[PBEsol+D3] C15 CaAl₂ [Fd3̄m, #227]: cell volume per atom = 21 Å³ per atom; vs experimental value: volume 21.49 Å³/atom (diffraction)
[HSE03] HfSn₂S₆, nanosheet: conduction band minimum below the vacuum level = 5.5 eV
[revTPSS] Zn₅SeTe₄ [R3m, #160]: calculated band gap = 0.9 eV
[r2SCAN] Ga₂BAs₃ [P3m1, #156]: cell volume per atom = 20 Å³ per atom
[LDA] TiW4 [C2/m]: cell volume per atom = 15 Å³ per atom
[GFN1-xTB (tight binding)] HfTi₃O₈ [P4̄m2, #115]: cell volume per atom = 11 Å³ per atom
[PBEsol] ZrPt₂Se₆ [P3̄m1, #164]: electronic density of states near the Fermi level (within about 0.2 eV) = 0.163 states/eV per atom
[CHGNet 0.3.0 (machine-learned potential)] body-centered cubic molybdenum, pressurized to 6 GPa: cell volume per atom = 16 Å³ per atom; vs experimental value: Mo (Im-3m) at ambient pressure: volume 15.57 Å³/atom (diffraction)
[PET-OMAD-S (machine-learned potential)] SnPbSeTe [Pm, #6] (remark: doubtful: it includes the strain energy of another functional's geometry): E_f = -0.4 eV per atom
[PBE] InGaTe₂, nanosheet (remark: without LO-TO splitting): maximum zone-center phonon frequency (no LO-TO splitting) = 238 cm-1
[r2SCAN] titanium disulphide, nanosheet: average nearest-neighbor distance ⟨dNN⟩ = 2.424 Å, thickness d from the bottommost to the topmost atom = 2.803 Å, unit cell dimension a = 3.425 Å, average distance from the S site to its 3 nearest neighbors = 2.424 Å
[PET-OMat-S (machine-learned potential)] Fe₆PtNi [P4/mmm, #123], +2% equibiaxial strain in (001) (remark: doubtful: it relaxed to a cell whose proportions differ from the given one's by over 8%): E_strain = 1.021 meV/atom, average in-plane stress (tensile positive) = 0.506 GPa